DFT results

GGA-PBEsol run on tetragonal Rb2Sc2Bi2S in I4/mmm, no. 139 finished: average volume per atom = 32.1 Å3/atom
MACE-MPA-0 (machine-learned potential) run on Hg2ZnTe3 in I4/mmm finished: average volume per atom = 28.0 Å3/atom
PET-MAD-S 1.6 (machine-learned potential) run on monoclinic Ag3Cu5 in Cm, no. 8 finished: average volume per atom = 13.9 Å3/atom
PET-OMat-S (machine-learned potential) run on orthorhombic AlBiS in Pnma, no. 62 finished: average volume per atom = 27.5 Å3/atom
r²SCAN run on monoclinic TiWV2C4 in C2/m, no. 12 finished: average volume per atom = 9.6 Å3/atom
GGA-PBEsol run on monoclinic CrPtPdNi in P2/m, no. 10, (010)-plane biaxial strain: -1.6% finished: average volume per atom = 13.1 Å3/atom
GGA-PBEsol run on tetragonal Ca2ZnWO6 in I4/m, no. 87 finished: average volume per atom = 11.7 Å3/atom
SevenNet-0 (machine-learned potential) run on orthorhombic MgTa2S4 in Imm2, no. 44 finished: average volume per atom = 18.5 Å3/atom
GGA-PBEsol run on monoclinic GaVO4 in P2/c, no. 13 finished: average volume per atom = 9.6 Å3/atom
optB86b-vdW run on tetragonal Co2NiSn in P4/mmm, no. 123 finished: average volume per atom = 12.7 Å3/atom
optB86b-vdW run on hexagonal Hf5Ga3 in P63/mcm, no. 193 finished: average volume per atom = 19.3 Å3/atom; vs observed: volume 19.48 Å³/atom (diffraction)
r²SCAN run on trigonal Nb2MoO6 in P-31m, no. 162, 67% unlike-species pairs, P-31m ordering finished: average volume per atom = 11.3 Å3/atom
GGA-PBEsol run on orthorhombic TiAlO3 in Pnma, no. 62 finished: average volume per atom = 9.0 Å3/atom
MACE-MPA-0 (machine-learned potential) run on trigonal ordered Ga1.5Al1.5N2Sb in P3m1, no. 156 finished: average volume per atom = 16.3 Å3/atom
HSE run on V5Zn2Al in I4/mmm finished: average volume per atom = 13.5 Å3/atom
vdW-DF-C09 run on hexagonal CoCuSn3 in P63mc, no. 186 finished: average volume per atom = 19.4 Å3/atom